DFT results

W$_{3}$Si$_{4}$ [I4/mmm, #139] by r²SCAN -> volume per atom 14 Å³ per atom
Zr$_{3}$O [Cmmm, #65] by r²SCAN -> volume per atom 18 Å³ per atom [lab value: Zr3O (R-3c): volume = 17.83 Å³/atom (diffraction)]
iridarsenite (IrAs2) [P21/c] by r²SCAN -> volume per atom 18 Å³ per atom [lab value: volume = 17.34 Å³/atom (diffraction)]
Sr$_{2}$CaWO$_{6}$ [P2$_{1}$/c, #14] by HSE06 -> volume per atom 14 Å³ per atom [lab value: volume = 13.84 Å³/atom (293 K, diffraction)]
Tl$_{2}$Cu$_{2}$SnTe$_{4}$ [Fmm2, #42] by HSE06 -> volume per atom 29 Å³ per atom
Sc$_{3}$As$_{2}$Te [I4/mmm, #139] by r²SCAN -> volume per atom 22 Å³ per atom
InGaTe [P3m1] by HSE06 -> volume per atom 28 Å³ per atom
Ba$_{4}$Pt$_{2}$Br [R$\bar{3}$m, #166] by r2SCAN+rVV10 -> volume per atom 39 Å³ per atom
Ag$_{2}$CuAsS$_{4}$ [I$\bar{4}$, #82] by r²SCAN -> volume per atom 21 Å³ per atom
CuZn$_{2}$AlSe$_{4}$ [I$\bar{4}$2m, #121] by r2SCAN+rVV10 -> volume per atom 22 Å³ per atom
Ag3TiTe4 [P-43m] by r2SCAN+rVV10 -> volume per atom 32 Å³ per atom
Ca$_{2}$TiWO$_{6}$ [P2$_{1}$/c, #14] by r2SCAN+U -> volume per atom 12 Å³ per atom
bismuth zinc oxyborate [Pba2, #32] by HSE06 -> volume per atom 12 Å³ per atom [lab value: volume = 12.13 Å³/atom (293 K, diffraction)]
ZnSc$_{2}$S$_{4}$ thiospinel by r2SCAN+rVV10 -> volume per atom 20 Å³ per atom
MnCo$_{8}$ [I4/mmm, #139] by r²SCAN -> volume per atom 11 Å³ per atom
TiNb$_{2}$C$_{2}$ [C2/c, #15] by r²SCAN -> volume per atom 13 Å³ per atom
TiGeSi [Cmcm] by r²SCAN -> volume per atom 15 Å³ per atom
VNi2P3 [Pnma] by r²SCAN -> volume per atom 13 Å³ per atom
B32 sodium thallide by r²SCAN -> volume per atom 26 Å³ per atom [lab value: volume = 26.19 Å³/atom (diffraction)]
Zr$_{3}$Te$_{2}$ [I4/mmm, #139] by r2SCAN+rVV10 -> volume per atom 26 Å³ per atom
SrMgIn2 [P21/m], no spin by r2SCAN+rVV10 -> volume per atom 28 Å³ per atom
Hf$_{3}$MnPt$_{12}$ [P4/mmm, #123] by r²SCAN -> volume per atom 16 Å³ per atom
KPd$_{2}$Pb [P6$_{3}$/mmc, #194] by r²SCAN -> volume per atom 28 Å³ per atom
IrCu [R$\bar{3}$m, #166] by r²SCAN -> volume per atom 13 Å³ per atom